First-principles data

With LDA, we obtain for Mo2C [Pbcn] an atomic volume of 12.0 A^3/atom.
Calculations on BiFe4Ta4Sb3 [P-43m, No. 215] with MACE-MPA-0 (machine-learned potential) yield an atomic volume of 17.3 A^3/atom.
Calculations on Ge3Si2C3 [P3m1, No. 156] with GGA-PBE yield an atomic volume of 13.9 A^3/atom.
With LDA, we obtain for MgO [P4/mmm, No. 123] an atomic volume of 15.2 A^3/atom. As measured, MgO (Fm-3m) has a volume of 9.28 Å³/atom (77 K, diffraction).
With MACE-MPA-0 (machine-learned potential), we obtain for GaAuHf [P-6m2, No. 187] an atomic volume of 18.3 A^3/atom.
Calculations on Cd2Zn3S4Se [Cm, No. 8] with r²SCAN yield an atomic volume of 22.4 A^3/atom.
Calculations on Y2SeTe2 [Amm2, No. 38] with LDA yield an atomic volume of 33.6 A^3/atom.
Calculations on Mo2S3Se [Pm] with r²SCAN+D3(BJ) yield an atomic volume of 18.5 A^3/atom.
Calculations on Co9MoNb2 [R3m, No. 160] with GGA-PBEsol yield an atomic volume of 11.3 A^3/atom.
Calculations on ZnMgO2 [R-3m, No. 166] with MACE-MPA-0 (machine-learned potential) yield an atomic volume of 9.9 A^3/atom.
With SevenNet-0 (machine-learned potential), we obtain for CdZnO2 [P-4m2, No. 115] an atomic volume of 14.6 A^3/atom.
With GFN1-xTB (tight binding), we obtain for Al4PSbAs2 [Pm, No. 6] an atomic volume of 22.3 A^3/atom.